Calculated properties

SnIrLa (space group P-62m, no. 189) was studied in r2SCAN, where its density equals 10.80 g/cm³, its energy above competing phases equals -57 meV/atom and its states at Fermi level equals 0.68 per eV per atom.
Within a learned potential, quasi-harmonic to first order, on a structure that the potential relaxed and DFT didn't, Zr3NaN4 (space group Pm-3m, no. 221) is found to have a thermal expansion along c at 300 K by a learned potential of 8.3 10⁻⁶/K.
SrGaSbO (space group R3m) was studied in r2SCAN with independent particles and r2SCAN's gap, where absorption reaches 1 per μm (remark: by direct transitions alone, 0.10 eV above the indirect gap), where its photon energy at which absorption reaches 1 per μm equals 1.44 eV.
antimonyl iodide (space group Pnma, no. 62) was studied in r2SCAN+D4, where its volume equals 28.0 Å³/atom.
LiSc2Ir (space group P4/mmm) was studied in r2SCAN, where its formation energy equals -0.56 eV/atom.
Within r2SCAN+rVV10, KCuAl2SeS3 (space group Ama2) is found to have a net magnetic moment of 0.00 μB/atom.
Within PBEsol, Tl4BS3Br (space group Cm, no. 8) is found to have a density of 6.88 g/cm³.
Within r2SCAN+rVV10, CdHgSiTe4 (space group Pc, no. 7) is found to have a calculated least direct gap of 1.03 eV.
Within crystal optics for second-harmonic generation (r2SCAN's bands, shifted to HSE06's gap), rubidium iodate (space group R3m, no. 160) (wavelength: 1064) is found to have a birefringence at 1064 nm of 0.121 and a shortest phase-matched harmonic of 320 nm.
Within r2SCAN, AcPO4 (space group I4_1/a, no. 88) is found to have a volume of 13.2 Å³/atom.
Nb2NS2 (space group P-3m1, no. 164) was studied in r2SCAN+rVV10, where its density equals 5.47 g/cm³, its energy above competing phases equals 90 meV/atom, its cohesive energy equals 6.14 eV/atom and its states at Fermi level equals 0.33 per eV per atom.
Within derived from perturbation theory for the dielectric response (r2SCAN), InLi3Te2I2 (space group R-3m, no. 166) is found to have a largest principal refractive index of 2.72 and a mean Born charge of In of 3.47 e.
pyrochlore yttrium digermanate (temperature: 300, grain: 20) was studied in r2SCAN, where its lattice thermal conductivity in its best direction at 300 K by the Boltzmann equation in r2SCAN equals 7.63 W/(m K), its mean lattice thermal conductivity with one isotope of each element at 300 K by the Boltzmann equation in r2SCAN equals 7.66 W/(m K), its share of the heat-carrying phonons' scattering that is by four-phonon collisions at 300 K by the Boltzmann equation in r2SCAN equals 7 % and its free path beyond which half of the heat is carried at 300 K by the Boltzmann equation in r2SCAN equals 63.9 nm.
Within PBEsol, at 300 K with vibrations, GaZr2 (space group I4/mcm, no. 140) is found to have a volume at 300 K with vibrations by PBEsol of 19.89 Å³ per atom. Measurements on it find a volume of 20.39 Å³/atom (diffraction).
MgAl2 (space group I4/mmm) was studied in PBEsol, where its resistivity at 300 K of a square wire 8 nm wide equals 9.7 μΩ cm.
NaSbO2 (space group C2/m) was studied in r2SCAN, where its highest vibration at Γ, without the longitudinal shift equals 683 cm⁻¹, its frequency of the strongest Raman line equals 496 cm⁻¹, its scattering efficiency of the strongest Raman line above 50 cm⁻¹ equals 1322.5 10⁻⁹ per cm and steradian, its scattering efficiency of all the Raman lines above 50 cm⁻¹, longitudinal ones aside equals 4501.4 10⁻⁹ per cm and steradian and its share of the strongest Raman line in the area of all above 50 cm⁻¹, longitudinal ones aside equals 29 %.
defect chalcopyrite HgGa2Te4 (space group I-4) was studied in r2SCAN+rVV10 (remark: without LO-TO splitting), where its highest zone-center phonon frequency equals 219 cm-1.
Cr2TlNaO8 (space group I-4, no. 82) was studied in r2SCAN, where its net magnetic moment equals 0.00 μB/atom.
Within r2SCAN, Li2AlSn (space group P4/mmm) is found to have a share of sunlight that a flat surface absorbs of 26 %, a plasmonic quality −ε1/ε2 at 350 nm of 0.33, a reflectance at 350 nm of 53 %, a transmittance of daylight through a film 10 nm thick of 26 %, a contrast of the reflectance between polarisations at 350 nm of 29 points and a ratio of the second-greatest to the greatest of the three principal plasma energies of 1.
Ba2SnBrF5 (space group P4mm) was studied in DD-r2SCANH with spin-orbit coupling, where its excess of the least direct gap over the band gap by DD-r2SCANH equals 0.20 eV.
CuScC2N4 (space group R-3m, no. 166) was studied in HSE06, where its calculated band gap equals 2.60 eV.
Within r2SCAN+rVV10, PdGeSe (space group P2_1/c, no. 14) is found to have a net magnetic moment of 0.00 μB/atom.
Within r2SCAN+rVV10 with independent particles and HSE06's gap, Mg6Al6As8S15 (space group P2/m) (gap: HSE06, wavelength: 589, thickness: 500) is found to have a spread of the onset of absorption between polarisations of 1.02 eV, an absorption coefficient at 589 nm of 4.07 per μm, a limiting solar efficiency of a film 500 nm thick of 30.6 % and an electronic permittivity by independent particles of 6.73.
boron nitride (space group Imm2, no. 44) was studied in HSE06, where its calculated band gap equals 3.10 eV. In the lab, BN (hexagonal, P63/mmc) shows a band gap of 6.0 eV (direct).